Computed values

## MnNiP (Pnma, orthorhombic)
DFT (PBE) results
cell length a: 5.869 angstrom
b-axis length: 3.439 angstrom
lattice constant c: 6.760 angstrom
calculated density: 7.040 g/cm3
average nearest-neighbour interatomic distance: 2.241 angstrom
minimum atomic pair distance r$_{min}$: 2.182 angstrom

## barium nickel tantalate (P$\bar{3}$m1, trigonal)
DFT (PBEsol) results
cell length a: 5.717 angstrom
lattice constant c: 7.038 angstrom
measured: a = 5.755, c = 7.075 Å (diffraction)

## Sc$_{3}$In$_{2}$GaN$_{6}$ (P3m1, trigonal)
DFT (PBEsol) results
cell length a: 3.185 angstrom
lattice constant c: 15.50 angstrom

## MgSn3O4 (I4mm)
r²SCAN+D3(BJ) results
cell length a: 5.379 angstrom
lattice constant c: 9.291 angstrom

## TiNiSi$_{2}$ (P4/mmm, tetragonal), Fe incorporated on the Ni sublattice (FeNi), 1 of 8 replaced
DFT (PBE) results
cell length a: 3.804 angstrom
lattice constant c: 3.549 angstrom
average distance from the impurity site to the 12 nearest atoms: 2.607 angstrom
relative change in volume per atom: -0.033 %

## Ca2SnGe (Amm2)
DFT (PBE) results
cell length a: 4.208 angstrom
b-axis length: 4.715 angstrom
lattice constant c: 11.29 angstrom
calculated density: 4.026 g/cm3
average nearest-neighbour interatomic distance: 2.975 angstrom
minimum atomic pair distance r$_{min}$: 2.787 angstrom

## Y$_{6}$ScAlN$_{8}$ (C2/m, monoclinic), C incorporated on the N sublattice (CN) (site 3 of 4), 6.25% C-doped
DFT (PBEsol) results
cell length a: 21.87 angstrom
b-axis length: 3.339 angstrom
lattice constant c: 5.893 angstrom
average distance from the impurity site to the 6 nearest atoms: 2.394 angstrom
relative change in volume per atom: 1.244 %

## InGaSTe (P$\bar{6}$m2, hexagonal)
PBE+D3(BJ) results
cell length a: 3.955 angstrom
lattice constant c: 16.53 angstrom
calculated density: 5.104 g/cm3
average nearest-neighbour interatomic distance: 2.616 angstrom
average distance d$_{avg}$ from Te to the 3 nearest atoms: 2.790 angstrom

## Ga$_{4}$Te$_{3}$S (P3m1, trigonal), Fe incorporated on the Ga sublattice (FeGa) (site 1 of 4), (0001)-oriented, in-plane biaxial strain of -2%, 1 of 16 sites doped
PBE+D3(BJ) results
cell length a: 3.895 angstrom
lattice constant c: 16.46 angstrom
average distance from the impurity site to the 4 nearest atoms: 2.518 angstrom
relative change in volume per atom: -0.828 %

## YLuF$_{6}$ (P2/m, monoclinic), Sc incorporated on the Y sublattice (ScY), 1 of 4 replaced
DFT (PBEsol) results
cell length a: 4.230 angstrom
b-axis length: 3.830 angstrom
lattice constant c: 6.650 angstrom
average distance from the impurity site to the 8 nearest atoms: 2.168 angstrom
relative change in volume per atom: -2.225 %

## HfTi3N4 (R-3m)
DFT (PBE) results
cell length a: 3.069 angstrom
lattice constant c: 29.88 angstrom

## CoNi$_{3}$Al$_{4}$ (Im$\bar{3}$m, cubic)
DFT (PBEsol) results
cell length a: 5.710 angstrom

## ruthenium dioxide (P4$_{2}$/mnm, tetragonal), Ir incorporated on the Ru sublattice (IrRu), 1 of 8 replaced
DFT (PBEsol) results
cell length a: 4.467 angstrom
lattice constant c: 3.105 angstrom
average distance from the impurity site to the 6 nearest atoms: 1.979 angstrom
relative change in volume per atom: 0.384 %

## In3PSb2 (P3m1), Sn substituting for In (next to 4 Sb), 1 in 12
r2SCAN meta-GGA results
cell length a: 4.503 angstrom
lattice constant c: 11.03 angstrom
average distance from the impurity site to the 4 nearest atoms: 2.843 angstrom
relative change in volume per atom: 1.077 %

## Sn$_{3}$PbTe$_{4}$ (Pm$\bar{3}$m, cubic)
DFT (PBE) results
cell length a: 6.457 angstrom

## In3GaTe2Se2 (P3m1), Sb substituting for Te (site 1 of 2), 1 in 8
r²SCAN+D3(BJ) results
cell length a: 4.084 angstrom
lattice constant c: 17.27 angstrom
average distance from the impurity site to the 3 nearest atoms: 2.812 angstrom
relative change in volume per atom: -0.788 %

## hcp technetium (P6$_{3}$/mmc, hexagonal)
DFT (PBEsol) results
cell length a: 2.723 angstrom
lattice constant c: 4.352 angstrom
calculated density: 11.64 g/cm3
average nearest-neighbour interatomic distance: 2.684 angstrom
minimum atomic pair distance r$_{min}$: 2.684 angstrom
measured: a = 2.74, c = 4.398 Å (hcp, 298 K), density = 11.5 g/cm³ (hexagonal, 293.15 K)

## silicon (I$\bar{4}$3m, cubic), Ga at a substitutional site (GaSi) (site 2 of 4), 1 of 46 replaced
DFT (PBE) results
cell length a: 10.12 angstrom
average distance from the impurity site to the 4 nearest atoms: 2.443 angstrom
relative change in volume per atom: 0.449 %

## Mg3Zn5S8 (Pm), Al substituting for Zn (site 5 of 5), 1 in 10
r2SCAN meta-GGA results
cell length a: 6.773 angstrom
b-axis length: 3.895 angstrom
lattice constant c: 12.64 angstrom
average distance from the impurity site to the 4 nearest atoms: 2.302 angstrom
relative change in volume per atom: 0.852 %

## 4H-Cu (P63/mmc)
DFT (PBE) results
cell length a: 2.563 angstrom
lattice constant c: 8.431 angstrom
calculated density: 8.800 g/cm3
average nearest-neighbour interatomic distance: 2.563 angstrom
minimum atomic pair distance r$_{min}$: 2.563 angstrom
measured: Cu (fc cubic, Fm-3m): density = 8.96 g/cm³ (293 K)

## InGaPSb (P3m1, trigonal)
DFT (PBEsol) results
cell length a: 4.198 angstrom
lattice constant c: 7.068 angstrom
calculated density: 5.190 g/cm3
average nearest-neighbour interatomic distance: 2.551 angstrom
minimum atomic pair distance r$_{min}$: 2.504 angstrom

## Ga3PAs2 (P3m1), under +0.5% of biaxial strain in the (0001) plane ({111} on the underlying cubic axes)
DFT (PBE) results
cell length a: 4.025 angstrom
lattice constant c: 9.788 angstrom

## Al4As3Bi (P-4m2)
DFT (PBE) results
cell length a: 4.170 angstrom
lattice constant c: 11.82 angstrom
calculated density: 4.378 g/cm3
average nearest-neighbour interatomic distance: 2.533 angstrom
average distance d$_{avg}$ from As to the 4 nearest atoms: 2.510 angstrom

## Cd$_{4}$Se$_{3}$S (P$\bar{4}$3m, cubic)
r2SCAN meta-GGA results
cell length a: 6.074 angstrom

## NiMoP2 (P63/mmc), Mn substituting for Mo, 1 in 8
DFT (PBE) results
cell length a: 3.346 angstrom
lattice constant c: 11.12 angstrom
average distance from the impurity site to the 8 nearest atoms: 2.489 angstrom
relative change in volume per atom: -0.568 %

## Pt3TeSSe4 (Cm)
DFT (PBEsol) results
cell length a: 11.85 angstrom
b-axis length: 3.780 angstrom
lattice constant c: 8.193 angstrom
calculated density: 9.624 g/cm3
average nearest-neighbour interatomic distance: 2.492 angstrom
interaxial angle β in the conventional cell: 93.70 deg

## monoclinic GaVC2 (Cm)
DFT (PBEsol) results
cell length a: 25.95 angstrom
b-axis length: 3.278 angstrom
lattice constant c: 5.570 angstrom

## MgYAg (P31m, trigonal), Sr incorporated on the Y sublattice (SrY), 1 of 9 replaced
r2SCAN meta-GGA results
cell length a: 7.644 angstrom
lattice constant c: 4.246 angstrom
average distance from the impurity site to the 11 nearest atoms: 3.367 angstrom
relative change in volume per atom: 1.788 %

## Ge3SSeTe (Cm)
DFT (PBEsol) results
cell length a: 7.043 angstrom
b-axis length: 3.959 angstrom
lattice constant c: 9.613 angstrom

## In4Sb3As (P-43m)
DFT (PBEsol) results
cell length a: 6.417 angstrom

## In$_{2}$Ga$_{2}$SSe$_{3}$ (P3m1, trigonal), Ge incorporated on the Ga sublattice (GeGa) (next to 1 Ga and 3 Se), 1 of 8 replaced
PBE+D3(BJ) results
cell length a: 3.874 angstrom
lattice constant c: 16.27 angstrom
average distance from the impurity site to the 4 nearest atoms: 2.555 angstrom
relative change in volume per atom: 0.602 %

## HfZrGe2O8 (I-4)
r2SCAN meta-GGA results
cell length a: 4.863 angstrom
lattice constant c: 10.56 angstrom